Rb3K2LiSb2 (space group R-3m) was studied in DD-RSH-CAM+SOC, where its theoretical bandgap energy equals 1.3 eV.

triclinic MgAs4S8 (space group P-1) was studied in rev-vdW-DF2, where its heat of formation equals -0.3 eV atom⁻¹.

orthorhombic GaAlS2Se (space group Cmc2_1) (-1.6% (010) biaxial strain) was studied in HSE06+D3, where its longest Ga bond length in the first coordination shell equals 2.352 Å and its lattice strain perpendicular to the (010) planes equals 1.485 %.

Cu2ZnPbS4 (space group Ama2) was studied in r²SCAN, where its density of states within about 0.4 eV of the Fermi energy equals 0.435 states/eV per atom.

Within r²SCAN, monoclinic Co2Au2TeO6 (space group C2/m) (remark: doubtful) is found to have a theoretical bandgap energy of 0.4 eV.

zircon-type LuVO4 (space group I41/amd) (-1% uniaxial strain along [110]) was studied in PBEsol, where its E_strain equals 0.316 meV/atom and its uniaxial normal stress (compression negative) equals -0.766 GPa.

Within r²SCAN, orthorhombic SrCs2Te2 (space group Ibam) is found to have a theoretical bandgap energy of 2.5 eV.

Within HLE17, tetragonal Ag4Au3Si (space group P4/mmm) (P = 9 GPa) is found to have a density of states within about 0.2 eV of the Fermi energy of 0.259 states/eV per atom.

trigonal Cd6S4SeTe (space group P3m1) was studied in Stillinger-Weber (force field), where its Hill shear modulus equals 33.99 GPa, its aggregate Young's modulus Y (VRH) equals 85.01 GPa, its C11 equals 103.5 GPa, its C12 equals 35.13 GPa, its C13 equals 31.21 GPa and its C33 equals 108.8 GPa.

cadmoindite (CdIn2S4) was studied in revTPSS, where its direction-averaged hole mass mh (harmonic mean) equals 0.941 m₀. Measurements on CdIn2S4 (Fd-3m) find a hole mass of 0.3 m_e.

tetragonal Ca4SbS2Cl (space group I4/mmm) was studied in r²SCAN, where its atomic volume equals 26 Å3/atom.

InAl3PBi3 (space group Pmm2) was studied in r²SCAN, where its heat of formation equals -0.1 eV atom⁻¹.

monoclinic Al4AgCo2Ir (space group C2/m) (ordered, space group R-3m) was studied in HISS, where its density of states within about 0.4 eV of the Fermi energy equals 0.326 states/eV per atom.

trigonal Al2Mg2Se5 (space group P-3m1) (P = 2 GPa) was studied in PBEsol+D3(BJ), where its direction-averaged hole mass mh (harmonic mean) equals 0.588 m₀.

Within r²SCAN, monoclinic Sn4Pd2Ni (space group Cm) (-3% (010) biaxial strain) is found to have a density of states within about 0.2 eV of the Fermi energy of 0.367 states/eV per atom, an E_strain of 17.55 meV/atom and an average in-plane stress (tensile positive) of -5.144 GPa.

Within WC, Mg2Cu (space group Fm-3m) is found to have a density of states within about 0.2 eV of the Fermi energy of 0.458 states/eV per atom, a ⟨vF⟩ of 9.681 10⁵ m/s and a relative energy vs. the P-3m1 polymorph of -43.37 meV/atom.

Within r²SCAN, post-aragonite CaCO3 (space group Pmmn) (P = 4 GPa) is found to have a theoretical direct gap Eg,dir of 5.092 eV.

orthorhombic CoMoV3Ti3 (space group Fmm2) was studied in MACE-MPA-0 (machine-learned potential), where its Hill shear modulus equals 22.96 GPa, its aggregate Young's modulus Y (VRH) equals 65.03 GPa, its highest Gamma-point phonon wavenumber of the calculated cell equals 260.5 1/cm, its relative energy vs. R-3 ordering equals 10.26 meV/atom, its ν (Hill average) equals 0.416 and its polycrystalline P-wave velocity equals 4.934 km s⁻¹.

Within rVV10, triclinic C22H12N2O2S (space group P-1) (P = 3 GPa) is found to have an atomic volume of 9 Å3/atom. Experimentally, C22H12N2O2S (P-1) at ambient pressure has a volume of 10.21 Å³/atom (173 K, diffraction).

Within LDA, cubic PtPdTa6 (space group Pm-3) is found to have a density of states within about 0.2 eV of the Fermi energy of 1.078 states/eV per atom.

triclinic C18H12ClN3O3 (space group P-1) was studied in GW (G0W0 from r²SCAN), where its theoretical direct gap Eg,dir equals 4.273 eV.

Within MACE-MPA-0 (machine-learned potential), cubic FeH3 (space group Pm-3m) is found to have a B0 of 222 GPa.

ZnTiF6 (space group R-3) was studied in LDA (remark: doubtful: it includes the strain energy of another functional's geometry), where its heat of formation equals -3.2 eV atom⁻¹.

monoclinic Sn2Ir2SeS (space group Pc) (+2.4% (010) biaxial strain) was studied in r²SCAN+rVV10+SOC, where its direction-averaged hole mass mh (harmonic mean) equals 0.254 m₀.

Within r²SCAN, tetragonal TiAgLaO4 (space group P4/nmm) (P = 6 GPa) is found to have an average electron effective mass of 0.70 m₀.

B2 MnPd (space group Pm-3m) (+2.4% biaxial strain in the (001) plane) was studied in PBEsol+SOC (remark: not the ground state), where its density of states within about 0.2 eV of the Fermi energy equals 0.465 states/eV per atom, its maximum spin magnetic moment on a single atom equals 3.889 μ_B and its largest absolute orbital contribution to an atom's magnetic moment equals 0.027 μ_B. Experiment gives unstrained MnPd (P4/mmm) an ordered moment of 4.4 μB (for Mn, neutron diffraction).

monoclinic C8H4N2 (space group P2_1/c) was studied in HSE06+D3, where its theoretical direct gap Eg,dir equals 4.347 eV.

Within TM, hexagonal SnInSb (space group P6_3mc) is found to have a heat of formation of 0.0 eV atom⁻¹.

monoclinic Ni2PdPt2Fe2 (space group C2/m) was studied in PET-OMat-S (machine-learned potential), where its heat of formation equals -0.1 eV atom⁻¹.

tetragonal Al3Pd4La2Si (space group P-4m2) (+1.6% (100) biaxial strain) was studied in HSE06, where its theoretical bandgap energy equals 0.0 eV.

In4Ga2P3As3 (space group P-4m2) was studied in PBEsol (remark: doubtful: the gap is so narrow that the bands may be inverted), where its direction-averaged hole mass mh (harmonic mean) equals 0.052 m₀.

rhombohedral AlYCO (space group R-3m) was studied in r²SCAN, where its atomic volume equals 13 Å3/atom.